formula  symmetry  experimental value  functional  result
trigonal Zr3Br2Cl4  No. 156  -  r2SCAN+rVV10  calculated direct gap E_g^dir 1.48 eV
monoclinic K17Fe5O16  No. 8  -  DFT-HSE06  calculated direct gap E_g^dir 3.40 eV
RbLiTiS3  C2/c  -  DFT-r2SCAN  calculated direct gap E_g^dir 1.43 eV
monoclinic RbPbVBr6  No. 5  -  DFT-HSE06  calculated direct gap E_g^dir 2.15 eV; calculated E_g^SOC 2.11 eV
trigonal BiB2O4F  No. 145  band gap 4.43 eV (powder, 295 K, UV-Vis diffuse reflectance)  DFT-HSE06  calculated direct gap E_g^dir 5.95 eV; calculated E_g^SOC 5.02 eV; calculated lowest direct energy gap with spin–orbit effects 5.04 eV
rhombohedral RbBiTeSe  No. 160  -  DFT-HSE06  calculated direct gap E_g^dir 1.98 eV; calculated E_g^SOC 1.03 eV; calculated lowest direct energy gap with spin–orbit effects 1.13 eV
2H-SiC  P63mc  SiC (3C, F-43m): smallest direct gap 6.0 eV (298 K)  GW (G0W0@r2SCAN)  calculated direct gap E_g^dir 5.40 eV; quasiparticle weight at the valence band maximum 0.80; quasi-particle pole strength at the conduction band bottom 0.83
monoclinic RbAg(SO4)2  No. 12  -  DFT-HSE06  calculated direct gap E_g^dir 1.71 eV; calculated E_g^SOC 1.72 eV